Compound; Symmetry; System; Theory; Remark; Atomic volume [A^3/atom]; experiment
KAuO2; Cmcm; -; DFT (PBEsol); -; 19.2; KAuO2 (Pmmm): volume 15.75 Å³/atom (diffraction)
zabuyelite (Li2CO3); C2/c; +0.8% (001) biaxial strain; rev-vdW-DF2; -; 10.0; unstrained Li2CO3 (C2/c): volume 9.88 Å³/atom (diffraction)
LiZn2O3; C2/c; -2.4% uniaxial strain along [010]; DFT (PBEsol); -; 9.1; -
InGa3Se2S2; P3m1; -; PET-OMat-S+D3(BJ) (machine-learned potential); -; 24.2; -
IrSi; Pm-3m; -; DFT (PBEsol); -; 13.2; IrSi (Pnma): volume 13.99 Å³/atom (diffraction)
Pb2SiGe3; P3m1; -; DFT (r2SCAN); -; 27.4; -
brannerite-type ThTi2O6; -; uniaxial [001] strain of +2%; DFT (r2SCAN); -; 13.0; unstrained ThTi2O6 (C2/m): volume 12.86 Å³/atom (diffraction)
TaMn2 Laves phase; -; +1.6% (0001) biaxial strain; DFT (PBEsol); -; 12.9; unstrained TaMn2 (P63/mmc): volume 13.26 Å³/atom (diffraction)
hcp Au; -; -; EAM (force field); -; 17.0; volume 17.77 Å³/atom (diffraction)
Ir3Co7; P3m1; external pressure of 5 GPa; DFT (PBEsol); doubtful: the cell isn't fully relaxed; 11.5; -
fluorite-type Al2Cu; -; -2% (001) biaxial strain; PET-OMAD-S (machine-learned potential); -; 15.3; unstrained Al2Cu (I4/mcm): volume 14.96 Å³/atom (diffraction)
Mg2ZnO3; P-3m1; -; BLYP; -; 10.1; -
KLiNb2O6; R3; -; MACE-MPA-0 (machine-learned potential); -; 15.1; -
Ta2PdS6; C2/m; -; PBE+D3(BJ); -; 18.7; volume 19.25 Å³/atom (diffraction)
Li2MnCoAs2; P-4m2; -; DFT (PBE); doubtful; 15.2; -
LaFe2P2; I4/mmm; external pressure of 2.5 GPa; DFT (PBEsol); -; 15.0; -
InGaAl2N4; Cm; +0.8% biaxial strain in the (001) plane; DFT (PBE); -; 12.3; -
TaNiAl2; I-4m2; uniaxial [110] strain of +3%; PET-MAD-S 1.6 (machine-learned potential); -; 14.7; -
CoFe2Ni; Cmmm; -; PET-OMat-S (machine-learned potential); -; 11.2; -
In2GaAlN4; Pm; uniaxial [001] strain of -2%; PET-MAD-S 1.6 (machine-learned potential); -; 13.0; -
RhCo; R-3m; +3.6% (11-20) biaxial strain; DFT (PBE); -; 13.6; -
Pd; I4/mmm; -; DFT (PBEsol); -; 14.7; Pd (Fm-3m): volume 14.71 Å³/atom (diffraction)
BaFI; F-43m; -; DFT (PBEsol); -; 35.4; BaFI (P4/nmm): volume 28.74 Å³/atom (diffraction)
zinc-blende ZnS; -; -; PET-OMat-S (machine-learned potential); -; 20.2; volume 19.09 Å³/atom (diffraction)